Computed values

formula & space group & system & measured & theory & remark & result \\
\hline
wurtzite AlSb & P63mc & +1% biaxial strain in the (11-20) plane & unstrained AlSb (zincblende, F-43m): static permittivity 11 & DFT-PBEsol & doubtful & static dielectric constant κ 13.2 \\
ZnSiS3 & R3c & -1% uniaxial strain along [0001] & - & HSE06@PBE & - & calculated min. direct gap 1.354 eV \\
MgZnGa4O8 & F-43m & - & - & MACE-MPA-0 (machine-learned potential) & - & polycrystalline longitudinal sound velocity 6.897 km/s; polycrystalline shear wave velocity 3.637 km/s; Debye temperature Θ_D from the average sound velocity 548.1 K \\
YAlO3 & R32 & - & - & MACE-MPA-0 (machine-learned potential) & - & modulus of rigidity (Hill average) 51.21 GPa; polycrystalline Young's modulus (Hill) 139.9 GPa; elastic tensor component C11 241.0 GPa; elastic tensor component C12 179.5 GPa; elastic tensor component C13 115.2 GPa; elastic tensor component C33 263.9 GPa \\
Cs2Ge2Br3I3 & Cm & biaxially strained by -2.4% in the (001) plane & - & PET-OMat-S (machine-learned potential) & - & cell volume per atom 41.5 Å³ per atom \\
AgCu2In & F-43m & under an applied pressure of 4 GPa & - & WC & - & mean density of states in a window of roughly ±0.2 eV centred on E_F 0.258 states/eV per atom; ⟨v_F⟩ 13.14 10⁵ m/s \\
orthorhombic NiGe & Pnma & - & - & DFT-PBEsol & - & mean density of states in a window of roughly ±0.4 eV centred on E_F 0.314 states/eV per atom \\
K4Cu3NiF12 & Im-3m & - & - & PBE+U & - & magnetic moment per atom 0.05 Bohr magnetons per atom \\
ZnSiN2 & P3m1 & [11-20]–[1-100] shear strain: +0.75% & - & PBE0@PBE & - & calculated min. direct gap 2.716 eV \\
Ag2CrFeO4 & C2 & - & - & PBE+U & - & a 12.61 Å; lattice parameter b 9.192 Å; lattice constant c 5.314 Å; conventional unit cell angle β 98.00 degrees \\
Hf4AuCuAl6 & C2/m & - & - & DFT-PBE & - & mean density of states in a window of roughly ±0.4 eV centred on E_F 0.642 states/eV per atom \\
ScAlO3 & C2/m & - & ScAlO3 (Pnma): volume 9.30 Å³/atom (293 K, diffraction) & DFT-PBE & - & cell volume per atom 10.7 Å³ per atom \\
In2GaAl3N6 & P3m1 & - & - & DFT (LDA) & - & average electron effective mass 0.34 m_0 \\
ScCr2C2 & Fddd & - & - & DFT-PBE & - & magnetic moment per atom 0.00 Bohr magnetons per atom \\
Ruddlesden-Popper Ba3Zr2S7 & I4/mmm & - & volume 26.55 Å³/atom (295 K, diffraction) & PET-MAD-S 1.6 (machine-learned potential) & - & cell volume per atom 26.9 Å³ per atom \\
HfS2 & - & sheet & - & DFT-PBE & - & average in-plane Young's modulus of the sheet 77.63 N/m \\
W & Im-3m & - & - & PW91 & - & mean density of states in a window of roughly ±0.2 eV centred on E_F 0.453 states/eV per atom; ⟨v_F⟩ 8.252 10⁵ m/s \\
TiO2-II & Pbcn & ε_[001] = +1%, uniaxial & - & GFN1-xTB (tight binding) & - & strain energy per atom 0.636 meV atom⁻¹; stress along the uniaxial loading direction (positive for tension) 2.215 GPa \\
W2Ta2SSe7 & P3m1 & - & - & rev-vdW-DF2 & - & ρ_calc 8.656 g cm⁻³; average nearest-neighbor distance 2.554 Å; a 3.360 Å; lattice constant c 25.79 Å; average distance from the Ta site to its 6 nearest neighbors 2.562 Å \\
Si2GeO6 & C222 & - & - & PET-OMat-S+D3(BJ) (machine-learned potential) & - & cell volume per atom 14.7 Å³ per atom \\
PtPdNi2Si4 & Pm & - & - & DFT-PBE & - & a 5.418 Å; lattice parameter b 3.462 Å; lattice constant c 5.884 Å; ρ_calc 7.992 g cm⁻³; average nearest-neighbor distance 2.362 Å; conventional unit cell angle β 90.05 degrees \\
Pb2HfSnO6 & P4/mmm & - & - & MACE-MPA-0 (machine-learned potential) & - & modulus of rigidity (Hill average) 79.31 GPa; polycrystalline Young's modulus (Hill) 203.9 GPa; elastic tensor component C11 265.8 GPa; elastic tensor component C12 119.1 GPa; elastic tensor component C13 94.67 GPa; elastic tensor component C33 277.7 GPa \\
GeSiCSn & Cm & - & - & DFT-PBE & - & minimum first-shell distance around Si 1.923 Å; longest Si–X distance (X = first-shell neighbor) 2.050 Å \\
FeSi-type RuSi & - & biaxially strained by +1% in the (001) plane & - & DFT-PBEsol & - & lowest ω_opt(Γ) (< 0 if imaginary) 161.1 cm-1 \\